DFT results

formula, space group, system, theory, remark, result, measured
SrCuHfO4, I4mm, at 10 GPa, PET-OMat-S (machine-learned potential), -, volume 11.8 A^3/atom, -
tetragonal ZrOS, P4/nmm, -2% uniaxial strain along [110], PET-OMAD-S (machine-learned potential), -, volume 13.3 A^3/atom, unstrained ZrOS (P213): volume = 15.40 Å³/atom (diffraction)
KMnS2, C2/c, -0.8% uniaxial strain along [100], PBE, -, longest K–X distance (X = first-shell neighbor) 3.527 Å; average transverse strain 0.211 %, -
HfSiC2, R3m, -, r2SCAN+rVV10, doubtful, CBM effective mass 0.64 m_e, -
Ta2Ru2IrCo3, C2/m, +1.5% biaxial strain in the (001) plane, PBE, -, density of states N(E) averaged over approximately E_F ± 0.2 eV 0.991 states/eV per atom, -
ordered Hf0.75Ti0.25O2, P2/m, -, MACE-MPA-0 (machine-learned potential), -, volume 12.2 A^3/atom, -
Ca3Ag3PBi2, P-6, -, LDA, -, min. optical phonon freq. at Γ (imag. as negative) 51.87 cm⁻¹, -
ordered Sn0.5Si0.5O2, Cmmm, +0.75% biaxial strain in the (010) plane, PBEsol, -, "strain energy per atom 2.306 meV/atom; average in-plane normal stress (+ tensile, − compressive) 5.242 GPa", -
ordered K0.5Na0.5Co2Se2, C2/m, -, r²SCAN, -, magnetic moment 0.86 μ_B/atom, -
ordered In0.5Al0.5SnO3, R3, "+1% biaxial strain in the (0001) plane, other dimensions held", PBEsol, -, "direction-averaged hole mass m_h (harmonic mean) 2.230 m_e; strain energy per atom 2.591 meV/atom; average in-plane normal stress (+ tensile, − compressive) 3.750 GPa", -
HfWO5, Pmn21, -0.5% uniaxial strain along [100], PBEsol, -, strain energy per atom 0.322 meV/atom; σ_uniaxial (tensile > 0) -1.285 GPa, -
rhombohedral perovskite LaGaO3, -, -1.2% biaxial strain in the (0001) plane, PBE, -, volume 12.0 A^3/atom, unstrained LaGaO3 (R-3c): volume = 11.91 Å³/atom (diffraction)